DFT results

Crystal & Symmetry & System & Theory & Calculated direct gap Eg,dir [eV] & measured \\
\hline
Cd4SnSe5 & #44 & - & DD-r²SCANH & 2.135 & - \\
pyrite FeS2 & Pa-3 & at 5 GPa & DSH & 2.751 & - \\
stannite Cu2ZnGeTe4 & - & - & HSE & 0.579 & - \\
Sr6HfO8 & #225 & - & GGA-PBEsol & 3.701 & - \\
ZrSHCl & R3m & +1.2% uniaxial strain along [1-100] & DD-r²SCANH & 3.399 & - \\
Cd3ZnS2Te2 & #160 & - & HSE12 & 1.239 & - \\
strontium molybdate (SrMoO4) & #141 & - & r²SCAN & 4.353 & - \\
tetragonal zirconia & - & under 5 GPa pressure & HSE & 5.841 & ZrO2 (tetragonal, P42/nmc): smallest direct gap 5.87 eV (film, nanostructure, 5 nm layers in Al2O3 nanolaminate, Al2O3 absorption subtracted, optical transmission and reflection) \\
monoclinic copper germanium sulfide & - & - & HSE & 1.243 & band gap 1.59 eV (exciton photoluminescence) \\
MgAg2SiSe4 & #82 & - & WC & 1.122 & - \\
ordered AlP0.5Sb0.5 & #31 & - & B1WC & 1.289 & - \\
orthorhombic yttrium orthoaluminate & - & (001) in-plane biaxial strain of -0.8% & HISS & 8.222 & - \\
YIn3O6 & #146 & - & r²SCAN+rVV10 & 2.707 & - \\
Mg2Cd2HgTe5 & Imm2 & -0.8% biaxial strain in the (100) plane & HSE & 1.795 & - \\
Sc2SSe2 & #71 & - & HSE & 1.916 & - \\
CsKScBiSe4 & #10 & - & HSE & 2.492 & - \\
wurtzite magnesium selenide & - & - & PBE0 & 4.283 & MgSe (zinc blende, F-43m): band gap 4.05 eV (300 K) \\
stannite BeCu2SnS4 & - & - & PBE0-1/3 & 2.744 & - \\
LuScGe2O7 & #5 & - & rVV10 & 3.929 & - \\
BiSb3S4Te2 & Cm & -2% uniaxial strain along [010] & r²SCAN+D3(BJ)-ATM+SOC & 0.337 & - \\
ordered Cd0.6Hg0.4S & #160 & ε_[0001] = -3%, uniaxial & r²SCAN+D3(BJ) & 0.596 & - \\
SrMg2AsSb & #156 & constrained to the CaMg2AsSb lattice & HSE & 1.845 & - \\
KLaZr2O6 & #123 & - & DD-r²SCANH & 5.589 & - \\
In2ZnGeN4 & I-4 & - & B1WC & 1.428 & - \\
BaBi2S4 & #166 & - & r²SCAN+rVV10+SOC & 0.622 & - \\
barium yttrium oxide (BaY2O4) & #227 & (110) in-plane biaxial strain of +2.25% & revM11 & 10.21 & - \\
CsKRb2Mg4P4 & #107 & +2% biaxial strain in (100), no Poisson relaxation & PBE0 & 2.735 & - \\
Sc5AgS8 & #216 & - & GGA-PBEsol & 1.291 & - \\
LaSeO3Cl & #11 & - & AM05 & 4.685 & - \\
Ba2BiNbO6 & #12 & ε_[001] = +1.6%, uniaxial & HSE & 3.047 & Ba2BiNbO6 (double perovskite, R-3): smallest direct gap 3.24 eV (film, UV-vis transmission and reflection) \\
LuAgSSe & #166 & (11-20) in-plane biaxial strain of +3% & HSE & 2.187 & - \\
GaPbO3 & P-31m & - & HSE & 0.936 & - \\